DFT results

crystal  space group  case  theory  remark  result  experimental value
Rh2CuAl  P2/m  -  GGA-PBEsol  doubtful  mean carrier speed at the Fermi energy 4.153 10⁵ m/s  -
NbRh4Al  F-43m  on the lattice of NbCo4Al  r²SCAN  -  DOS within ~0.2 eV of E_F 0.658 states/eV per atom; modulus of rigidity (Hill average) 182.0 GPa; modulus of elasticity (Hill average) 498.5 GPa; elastic stiffness coefficient c11 834.6 GPa; elastic stiffness coefficient c12 536.4 GPa; elastic stiffness coefficient c44 208.0 GPa  -
tetragonal cesium superoxide  -  +2.4% biaxial strain parallel to (001), zero out-of-plane strain  r²SCAN  without LO-TO splitting  highest optical phonon frequency at Γ 1193 cm-1  unstrained CsO2 (I4/mmm): highest zone-centre phonon 1134 cm⁻¹ (powder, 295 K, Raman)
SrPbHf2O6  Imm2, no. 44  +1.5% biaxial strain parallel to (100), zero out-of-plane strain  r²SCAN  -  strong-absorption onset (α = 10 μm⁻¹) 4.460 eV; reflectance R at λ = 589 nm 15.15 %; index of refraction at 589 nm 2.275; extinction coefficient at 589 nm 0.000; index of refraction at 193 nm 2.568; extinction coefficient at 193 nm 1.441  -
BaNi2Si  P63/mmc  -  MACE-MPA-0 (machine-learned potential)  -  mean atomic volume 20.1 Å^3/atom  -
HfZrV2N4  P3m1  -  r²SCAN+D3(BJ)  -  DOS within ~0.2 eV of E_F 0.387 states/eV per atom; spin polarization near the Fermi level 9.74 %; largest local magnetic moment (spin contribution) 1.504 Bohr magnetons  -
VCrCo6  P-6m2, no. 187  -  PBEsol+SOC  -  DOS within ~0.2 eV of E_F 0.985 states/eV per atom  -
FeCoNi4  Pmmm  -  MACE-MPA-0 (machine-learned potential)  without LO-TO splitting  highest optical phonon frequency at Γ 246 cm-1  -
U2Rh2Ga  P4/mbm, no. 127  -  HSE  doubtful: it includes the strain energy of another functional's geometry  ΔH_f -0.87 eV per atom  -
Nb4MnRu  Pmmn, no. 59  -  PET-OMat-S (machine-learned potential)  -  bulk modulus B 202 GPa  -
Hf2VSSe5  P3m1, no. 156  -  r²SCAN+D3(BJ)  -  ΔH_f -1.31 eV per atom  -
NaS (sodium disulfide)  Cmce, no. 64  +1.5% [100]/[010] shear strain  HSE  -  mean NN distance 2.448 angstrom; min. S–1NN distance 2.116 angstrom; maximum first-shell S–neighbour separation r_max 2.116 angstrom  -